First-principles data

Compound  Space group  Case  Functional  Remark  Volume [Å³/atom]  experiment
LiAgO2  C2/m  at 10 GPa  PBEsol  -  10  -
tetragonal Na4IrO4  No. 87  5 GPa  PBE  -  12  -
CsCl-type FeSi  -  -  SevenNet-l3i5 (machine-learned potential)  -  11  -
tetragonal Na2La2Ti3O10  No. 139  +4.5% (001) biaxial strain  PBEsol  -  13  unstrained Na2La2Ti3O10 (I4/mmm): volume 12.36 Å³/atom (diffraction)
rhombohedral Gd2Mn3Fe12Cu2  No. 166  -  PBE+U  -  13  -
monoclinic NaInI2O6  No. 7  +1.5% (001) biaxial strain  PBEsol  -  22  -
orthorhombic MgZnO2  No. 26  -  PBEsol  -  12  -
Sn2GeSi  Cm  +0.8% uniaxial strain along [100]  GFN1-xTB (tight binding)  -  28  -
tetragonal Ba2TiSnO6  No. 123  9 GPa  SevenNet-l3i5 (machine-learned potential)  -  13  -
orthorhombic NiGe  -  -  PW91  -  14  volume 13.40 Å³/atom (diffraction)
rhombohedral AuSbO2  No. 166  -  PBEsol  -  17  -
orthorhombic Cd4HgS5  No. 44  +3% (001) biaxial strain  PET-MAD-S 1.6+D3(BJ) (machine-learned potential)  -  25  -
hexagonal Y2AlN3  No. 186  -  PBE  -  16  -
TiSiC2  P3m1  +1.2% biaxial strain in the (0001) plane  PET-OMAD-S (machine-learned potential)  -  12  -
hexagonal ZrTiGe2  No. 187  initial structure: P3m1  r2SCAN  -  19  -
WS3  P6/mmm  at 4 GPa  GFN1-xTB (tight binding)  -  26  -
tetragonal MnFe3  No. 123  -  r2SCAN  doubtful  13  -
tetragonal SnGe3  No. 115  -  GFN1-xTB (tight binding)  -  26  -
rhombohedral Ti4MoN5  No. 166  -  PET-OMAD-S (machine-learned potential)  -  9  -
SiO2  I41/amd  -  PET-OMAD-S+D3(BJ) (machine-learned potential)  -  9  SiO2 (P3121): volume 12.56 Å³/atom (diffraction)
monoclinic Zr4Ti2NbMoSi8  No. 8  uniaxially strained by -1.6% along [010]  PET-OMat-S (machine-learned potential)  -  16  -
CsAuF2  R-3m  -  LDA  doubtful: it relaxed to a cell whose proportions differ from the given one's by over 8%  18  -
Y6ScInN8  C2/m  +1.2% uniaxial strain along [001]  LDA  -  13  -
hexagonal CsMgI3  No. 194  -  PBEsol  -  38  -
Cd3Zn3S5Se  P3m1  +1% uniaxial strain along [11-20]  PBEsol  -  23  -
Hg3Se2Te  P63mc  -  PET-OMAD-S+D3(BJ) (machine-learned potential)  -  30  -
TiZrO4  Pmmn  -  LDA  -  10  -
monoclinic Pd2NiPtGe4  No. 6  -0.8% (001) biaxial strain  PBEsol  -  15  -
cubic Au4InSb  No. 216  -  PBEsol  -  20  -
tetragonal InNaO  No. 123  -  PBE  -  18  -
trigonal MgB2I8  No. 164  -  PET-OMat-S+D3(BJ) (machine-learned potential)  -  39  -
CuPt-type InGaAs2  -  -  PBE  -  27  -